{"formula": "C18H8N4Te2", "sg": "C2/m", "case": "+2% biaxial strain in the (001) plane", "xc": "HSE06+D3(BJ)", "calculated band gap [eV]": 0.00}
{"formula": "Au2Ni2TeO6", "sg": "C2/m", "case": "on the lattice of Ag2Ni2TeO6", "xc": "HSE06 hybrid DFT", "calculated band gap [eV]": 0.00}
{"formula": "IrCoRhAl4", "sg": "Amm2, #38", "case": "biaxial ε∥ = -1%, (001) plane", "xc": "HSE06 hybrid DFT", "calculated band gap [eV]": 0.00}
{"formula": "Fe7Pd", "sg": "I4/mmm, #139", "xc": "HSE06 hybrid DFT", "calculated band gap [eV]": 0.00}
{"formula": "FeCo2Zn", "sg": "Fm-3m", "xc": "r2SCAN meta-GGA", "calculated band gap [eV]": 0.00}
{"formula": "Ni2Fe2Co2Pd", "sg": "Cm, #8", "case": "R3m atomic arrangement with 25% mixed pairs", "xc": "HSEsol", "calculated band gap [eV]": 0.00}
{"formula": "orthorhombic bismuth triselenide", "case": "+1.5% strain applied along the [010] axis", "xc": "HSE06 hybrid DFT", "calculated band gap [eV]": 1.47, "lab value": "unstrained Bi2Se3 (tetradymite, R-3m): band gap = 0.27 eV (298 K)"}
{"formula": "SnTi3C2Se2", "sg": "P3m1", "xc": "MS-PBEl", "calculated band gap [eV]": 0.00}
{"formula": "Sc6AlGaN8", "sg": "C2, #5", "xc": "HSE06 hybrid DFT", "calculated band gap [eV]": 1.56}
{"formula": "LaNi2S4", "sg": "I41/a, #88", "case": "FM state", "xc": "r2SCAN meta-GGA", "calculated band gap [eV]": 0.00}
{"formula": "KRhF6", "sg": "R-3, #148", "case": "biaxial ε∥ = +1%, (10-10) plane", "xc": "HSE06 hybrid DFT", "remark": "doubtful: the cells may differ in a second way, such as a distortion that only some of them made, so their differences needn't come from the stated change", "calculated band gap [eV]": 1.87}
{"formula": "LaFCl2", "sg": "R3m, #160", "case": "+1.5% [1-100] uniaxial strain, lateral dimensions fixed", "xc": "HSE06+D3", "remark": "doubtful: two programs disagree under rev-vdW-DF2", "calculated band gap [eV]": 5.97}
{"formula": "caesium cyanide", "sg": "Cc, #9", "case": "at 0.5 GPa", "xc": "HSE06 hybrid DFT", "calculated band gap [eV]": 6.59}
{"formula": "Mg3Y4Ag", "sg": "P4/mmm, #123", "case": "-1.5% (110) biaxial strain, out-of-plane dimension fixed", "xc": "HSE06 hybrid DFT", "calculated band gap [eV]": 0.00}
{"formula": "Ba5Bi4", "sg": "Cmce, #64", "case": "at 0.5 GPa", "xc": "DFT (PBEsol)", "calculated band gap [eV]": 0.00}
{"formula": "Ti2Ta3V3", "sg": "Immm, #71", "case": "at the lattice parameters of Ti2Ta3Nb3", "xc": "r2SCAN meta-GGA", "calculated band gap [eV]": 0.00}
{"formula": "GeSi7", "sg": "Cm, #8", "case": "biaxial ε∥ = -1.6%, (010) plane", "xc": "GLLB-SC", "calculated band gap [eV]": 0.66}
{"formula": "Sn4Cd2S3Te3", "sg": "Pm, #6", "case": "at the lattice parameters of Sn4Ge2S3Te3", "xc": "DFT-LDA", "calculated band gap [eV]": 0.00}
{"formula": "BeHg4Se3S2", "sg": "Imm2, #44", "case": "at 2 GPa", "xc": "HSE06 hybrid DFT", "calculated band gap [eV]": 0.40}
{"formula": "Co2Ag3Al3", "sg": "P4/mmm, #123", "case": "at 2.5 GPa", "xc": "HSEsol", "calculated band gap [eV]": 0.00}
{"formula": "C26H8Br2F14N2O4", "sg": "P-1, #2", "xc": "evGW0@r²SCAN", "calculated band gap [eV]": 3.88}
{"formula": "ZnTe", "sg": "F-43m", "xc": "DD-PBE0", "calculated band gap [eV]": 1.83, "lab value": "band gap = 2.39 eV (2 K)"}
{"formula": "aluminium arsenate", "sg": "C2221, #20", "case": "biaxial ε∥ = -3%, (001) plane", "xc": "HSEsol", "calculated band gap [eV]": 6.16}
{"formula": "monoclinic zinc tungsten oxide", "case": "biaxial ε∥ = +1%, (010) plane", "xc": "DFT (PBEsol)", "calculated band gap [eV]": 2.84}
{"formula": "GaAlAs2", "sg": "P3m1", "xc": "GW (G0W0@r²SCAN)", "calculated band gap [eV]": 1.82}
{"formula": "Sn3S2Te4", "sg": "P3m1", "case": "+3% uniaxial strain along [11-20]", "xc": "HSE06+D3(BJ)", "calculated band gap [eV]": 0.00}
{"formula": "Nb4Zn3", "sg": "P6/mmm, #191", "case": "at the lattice parameters of Nb4Al3", "xc": "LDA (VWN)", "calculated band gap [eV]": 0.00}
{"formula": "SmNiRuGe2", "sg": "I-4m2, #119", "case": "at 3 GPa", "xc": "HSE06 hybrid DFT", "calculated band gap [eV]": 0.00}
{"formula": "Y2MnS4", "sg": "Fd-3m, #227", "case": "+2% strain applied along the [001] axis", "xc": "PBEsol+DMFT", "calculated band gap [eV]": 1.81}
{"formula": "FeSbTe", "sg": "P21/c, #14", "case": "+0.75% strain applied along the [100] axis", "xc": "PBEsol+DMFT", "calculated band gap [eV]": 0.33}
{"formula": "ZnS2C2Se6F6", "sg": "R-3", "xc": "HSE06+D3(BJ)", "calculated band gap [eV]": 0.47}
{"formula": "Co2FeSi", "sg": "Fm-3m, #225", "case": "+1.5% strain applied along the [111] axis", "xc": "PBEsol+DMFT", "calculated band gap [eV]": 0.00}